Calculations on Cu₂PF [#115] with vdW-DF-cx (remark: doubtful: it relaxed to a cell whose proportions differ from the given one's by over 8%; without LO-TO splitting) yield a highest-frequency Γ mode without LO–TO splitting of 398 cm⁻¹.
With r²SCAN, we obtain for Cd4S3Te [P3m1] (remark: without LO-TO splitting) a highest-frequency Γ mode without LO–TO splitting of 291 cm⁻¹.
Calculations on PdPtSi [P-62m] with PET-OMat-S (machine-learned potential) (remark: without LO-TO splitting) yield a highest-frequency Γ mode without LO–TO splitting of 386 cm⁻¹.
Calculations on titanium germanide (TiGe) [#225] with LDA (remark: without LO-TO splitting) yield a highest-frequency Γ mode without LO–TO splitting of 310 cm⁻¹.
With SCAN, we obtain for zinc-blende beryllium selenide [#216] (remark: without LO-TO splitting) a highest-frequency Γ mode without LO–TO splitting of 503 cm⁻¹. Experimentally, BeSe (F-43m) has a highest zone-centre phonon of 501 cm⁻¹ (film, Raman scattering).
With MACE-MPA-0 (machine-learned potential), we obtain for bismuth ruthenium aluminum oxide (Bi₂RuAlO₆) [#87] (remark: without LO-TO splitting) a highest-frequency Γ mode without LO–TO splitting of 606 cm⁻¹.
Calculations on ordered Hg₀.₅Zn₀.₅S [#156] with Stillinger-Weber (force field) (remark: without LO-TO splitting) yield a highest-frequency Γ mode without LO–TO splitting of 449 cm⁻¹.
With r²SCAN, we obtain for ordered In₀.₇₅Ga₀.₂₅Se [#65] (remark: without LO-TO splitting) a highest-frequency Γ mode without LO–TO splitting of 147 cm⁻¹.